DFT results

With DFT (LDA), we obtain for B11 TiCu a V/N of 13.3 Å3/atom. As measured, TiCu (P4/nmm) has a volume of 14.22 Å³/atom (diffraction).
With DFT-PBE, we obtain for lonsdaleite (C) [P63/mmc] a V/N of 5.7 Å3/atom. In experiments on it, the volume is 5.66 Å³/atom (diffraction).
Calculations on FeSi-type RuSi [P213] with CHGNet 0.3.0 (machine-learned potential) yield a V/N of 13.1 Å3/atom.
Calculations on InS [Pm-3m, cubic] with DFT-r2SCAN yield a V/N of 20.6 Å3/atom. As measured, InS (Pnnm) has a volume of 23.29 Å³/atom (diffraction).
With DFT (LDA), we obtain for TiCo2Al [P4/mmm, tetragonal] (-2.4% uniaxial strain along [001]) a V/N of 11.5 Å3/atom.
With DFT (LDA), we obtain for Nb [Im-3m, cubic] a V/N of 17.2 Å3/atom. In experiments on it, the volume is 18.07 Å³/atom (diffraction).
Calculations on HfNiGe [F-43m, cubic] (+1% biaxial strain in the (001) plane) with MACE-MPA-0+D3(BJ) (machine-learned potential) yield a V/N of 16.5 Å3/atom.
With DFT-PBE, we obtain for Na2Zn [I4/mcm, tetragonal] a V/N of 27.4 Å3/atom.
With DFT-r2SCAN, we obtain for PbSrZr2O6 [Amm2] a V/N of 14.5 Å3/atom.
With rigid-ion Morse (force field), we obtain for MgZnO2 [C2/m, monoclinic] (-3.6% uniaxial strain along [100]) a V/N of 9.1 Å3/atom.
Calculations on SrPbBr4 [P4/nmm, tetragonal] with r2SCAN+D3(BJ) yield a V/N of 31.9 Å3/atom.
Calculations on CsCl-type AgBr with PET-OMAD-S (machine-learned potential) yield a V/N of 21.3 Å3/atom. When AgBr (Fm-3m) is measured, the volume is 24.07 Å³/atom (diffraction).
With MACE-MPA-0 (machine-learned potential), we obtain for tetragonal CsO2 (at 4 GPa) a V/N of 21.1 Å3/atom. Experimentally, CsO2 (I4/mmm) at ambient pressure has a volume of 24.55 Å³/atom (diffraction).
Calculations on Pd3NiCu2B [Fd-3m, cubic] with DFT-PBE yield a V/N of 12.5 Å3/atom.
With MACE-MPA-0 (machine-learned potential), we obtain for Fe4N [P-43m, cubic] a V/N of 10.9 Å3/atom. Experimentally, it has a volume of 10.89 Å³/atom (diffraction).
Calculations on VNbO4 [Cmmm, orthorhombic] with SevenNet-0 (machine-learned potential) yield a V/N of 11.7 Å3/atom.
With DFT-PBEsol, we obtain for Mo3CrN4 [P-3m1] (-1.6% uniaxial strain along [1-100]) a V/N of 9.2 Å3/atom.
Calculations on V4S7Se [R3m] with SevenNet-l3i5 (machine-learned potential) yield a V/N of 18.6 Å3/atom.
With DFT-PBE, we obtain for LiTi3O4 [Cmmm, orthorhombic] (at 10 GPa) a V/N of 8.8 Å3/atom.
Calculations on Mn2NiO3 [P-3m1, trigonal] with DFT-PBE yield a V/N of 10.2 Å3/atom.
With DFT-r2SCAN, we obtain for TiWN2 [P-6m2, hexagonal] (at 4 GPa) a V/N of 9.7 Å3/atom.
With Stillinger-Weber (force field), we obtain for Cd8S5Se3 [P3m1, trigonal] a V/N of 25.9 Å3/atom.
Calculations on Nb2O5 [I4/mmm, tetragonal] with DFT-PBEsol yield a V/N of 19.0 Å3/atom. In the lab, Nb2O5 (C2/c) shows a volume of 11.91 Å³/atom (diffraction).
Calculations on LaBiAl2O6 [I-42m, tetragonal] (+0.75% uniaxial strain along [100]) with DFT-r2SCAN yield a V/N of 10.8 Å3/atom.